Calculated properties

| Compound | Space group | Case | Theory | Remark | Atomic volume [Å³/atom] | measured |
|---|---|---|---|---|---|---|
| WCr2B3 | Amm2 | +1% biaxial strain in the (001) plane | PET-OMat-S (machine-learned potential) | - | 9.3 | - |
| 18R-zinc sulphide | - | initial space group R3m, form 1 | PBE | - | 20.2 | ZnS (8-layer polytype, P63mc): volume = 19.71 Å³/atom (diffraction) |
| magnesium metagermanate (MgGeO₃) | I4/mcm, tetragonal | P = 10 GPa | rigid-ion Morse (force field) | - | 9.4 | MgGeO3 (C2/c) at ambient pressure: volume = 10.88 Å³/atom (293 K, diffraction) |
| NaCl-type aluminium phosphide | - | - | PBEsol | - | 15.9 | - |
| Ni2PBr | P3m1 | - | PBE | - | 18.2 | - |
| Mg₃ZnO₄ | C2/m, monoclinic | -2.4% equibiaxial strain in (001) | vdW-DF-C09 | - | 9.2 | - |
| rhombohedral Al4C3 | R-3m | -1% uniaxial strain along [0001] | PET-OMAD-S (machine-learned potential) | - | 11.4 | unstrained Al4C3 (R-3m): volume = 11.42 Å³/atom (diffraction) |
| Pt₄Ge₃Si₃ | P-6m2, hexagonal | ε_[11-20] = +3%, uniaxial | PET-OMAD-S (machine-learned potential) | - | 16.8 | - |
| MnCoP | Pnma, orthorhombic | - | PBEsol | - | 10.8 | volume = 11.64 Å³/atom (diffraction) |
| In4AlGaSb6 | P3m1 | -1.6% biaxial strain in the (0001) plane | PBE | - | 33.6 | - |
| NiAgCu₄ | R-3m, rhombohedral | - | vdW-DF-cx | doubtful: it relaxed to a cell whose proportions differ from the given one's by over 8% | 14.6 | - |
| MgHgPbSe₃ | P-6, hexagonal | - | PBE | - | 27.4 | - |